Computed values

| Formula | Space group | System | Functional | Remark | Result | observed |
|---|---|---|---|---|---|---|
| AgInSeTe(010) surface | Cc | thickness t = 13.3 Å | HSE06 | - | theoretical smallest direct gap 1.604 eV | - |
| tribarium tungstate(010) surface | C2/m | thickness t = 12.1 Å | HSE06 | - | theoretical smallest direct gap 3.970 eV | - |
| AgCs2CuO4(010) surface | Amm2 | thickness t = 13.0 Å | HISS | - | theoretical smallest direct gap 3.642 eV | - |
| anticotunnite lithium sulfide(010) surface | - | thickness t = 7.5 Å | r2SCAN | - | theoretical smallest direct gap 3.554 eV | - |
| magnesium iodide | R-3m | - | optB86b-vdW | - | theoretical smallest direct gap 3.782 eV | - |
| thorium nitride fluoride(10-10) surface | R-3m | thickness t = 5.7 Å | HSE06 | - | theoretical smallest direct gap 1.771 eV | bulk ThNF (R-3m): band gap 3.0 eV (approximate experimental value) |
| Br6HfLi2 | P-31m | nanosheet, 1-layer | r2SCAN+D3(BJ) | - | theoretical smallest direct gap 3.898 eV | - |
| Ga2SSe | Pmn2_1 | nanosheet, 2-layer slab | HSE06+D3 | - | theoretical smallest direct gap 2.713 eV | - |
| Ge2InKO6(001) surface | C2/c | thickness t = 10.9 Å | HSE06 | - | theoretical smallest direct gap 3.048 eV | - |
| tetragonal yttrium niobate(001) surface | I4_1/a | thickness t = 8.2 Å | HSE12 | - | theoretical smallest direct gap 5.995 eV | bulk YNbO4 (C2/c): band gap 4.4 eV (transmittance) |
| HfNi2Si2Ti(11-20) surface | R3m | thickness t = 7.9 Å | HSE06 | - | theoretical smallest direct gap 0.487 eV | - |
| AsB5P2Sb2(11-20) surface | R3m | thickness t = 3.4 Å | PBEsol | - | theoretical smallest direct gap 1.320 eV | - |
| Cd2PoS(110) surface | I-42d | thickness t = 8.9 Å | HSEsol | - | theoretical smallest direct gap 1.783 eV | - |
| Bi2Co2ScTa | Pmn2_1 | - | r2SCAN+rVV10 | - | theoretical smallest direct gap 0.908 eV | - |
| Ag2SnSSe2 | Cmc21 | (010) surface, 7.2 Å film | HSE06 | - | theoretical smallest direct gap 1.699 eV | - |
| AgGaOS(001) surface | P2_1/c | thickness t = 8.7 Å | HISS | - | theoretical smallest direct gap 3.430 eV | - |
| NbCoTe2 | P3m1 | - | HSE06+D3(BJ) | - | theoretical smallest direct gap 1.258 eV | - |
| Al2As3Ga3Sb2(010) surface | Cm | thickness t = 6.2 Å | r2SCAN | - | theoretical smallest direct gap 0.731 eV | - |
| Ba3I2Si(010) surface | Fddd | thickness t = 3.5 Å | HSE06 | - | theoretical smallest direct gap 0.944 eV | - |
| Ga6P5Sb | Cm | - | HSE06 | - | theoretical smallest direct gap 1.429 eV | - |
| BeHgMgS3 | P3m1 | - | PBEsol | - | theoretical smallest direct gap 1.254 eV | - |
| CdInSSb(11-20) surface | R3m | thickness t = 6.6 Å | PBEsol | - | theoretical smallest direct gap 1.152 eV | - |
| AgBSe2 | I-42d | - | rev-vdW-DF2 | - | theoretical smallest direct gap 1.610 eV | - |
| HgS3Zn2 | P2_1 | - | r2SCAN+D3(BJ) | - | theoretical smallest direct gap 1.282 eV | - |
| Ga3N2P(100) surface | Imm2 | thickness t = 8.5 Å | HSE06 | - | theoretical smallest direct gap 2.572 eV | - |
| AlGa2O6Sc(001) surface | C2/c | thickness t = 7.7 Å | r2SCAN | - | theoretical smallest direct gap 3.161 eV | - |
| BeCdSe2(100) surface | Pna2_1 | thickness t = 6.7 Å | PBEsol | - | theoretical smallest direct gap 2.094 eV | - |
| tin dioxide | P-3m1 | nanosheet, 1-layer | optB88-vdW | - | theoretical smallest direct gap 2.862 eV | bulk SnO2 (P42/mnm): band gap 3.6 eV (bulk) |
| Rb2S4ScY | - | (11-20)-oriented film, ≈8 Å thick, Rb → K substitution at the outermost Rb sites | MS0 | - | theoretical smallest direct gap 2.734 eV | - |
| MgHgI2 | R-3m | (11-20) surface, 10.2 Å film | optPBE-vdW | - | theoretical smallest direct gap 2.497 eV | - |
| BaTa2O6 | C2/m | - | HISS+SOC | - | theoretical smallest direct gap 6.549 eV; harmonic mean of the directional hole effective masses 1.267 m0 | BaTa2O6 (tetragonal, P4/mbm): band gap 3.8 eV |
| Ba2F6Mg(10-10) surface | P-3m1 | thickness t = 5.0 Å | GW (G0W0 from PBEsol) | doubtful | theoretical smallest direct gap 8.132 eV | - |